PBE+D3(BJ) gives a free-standing 2D crystal of Sb₂SeTe₂ (parallel bilayer, Se over a deeper Te site of the adjacent layer) (remark: doubtful) an ionization potential of 4.44 eV. DFT-PBEsol predicts that CuAu-I-type Ga₂SbAs (periodic 1/1 multilayer) (remark: doubtful) has an elastic Debye temperature of 272.8 K. optB88-vdW gives SrSeS [#67] (periodic 2/2 multilayer) a hole mass (harmonic mean over directions) of 0.787 m_e. PBE+D3 gives CaLa [P4/mmm] (1 + 1 superlattice) a volume of 37.7 Å³ per atom. GW (G0W0 from PBE) predicts that InScGaAlO6 [R3] (1 + 1 superlattice) has a theoretical band gap of 5.20 eV. DFT-PBEsol gives Hf₂CN [#187] a density of states within about 0.4 eV of the Fermi level of 0.239 states/eV per atom. In the lab, NaNbO3 (R3c) shows a volume of 11.93 Å³/atom (84 K, diffraction). DFT-PBE gives NaNbO3 [R3c] a volume of 12.3 Å³ per atom. DFT-PBEsol gives WTeO₆ [#155] (periodic 2/2 multilayer) a density of 6.894 g/cm³, a mean distance to the nearest neighbour of 1.908 Å, a lattice constant a of 5.088 Å, a lattice constant c of 26.27 Å, a mean distance from Te to its 6 nearest neighbours of 1.925 Å and a mean distance from W to its 6 nearest neighbours of 1.899 Å.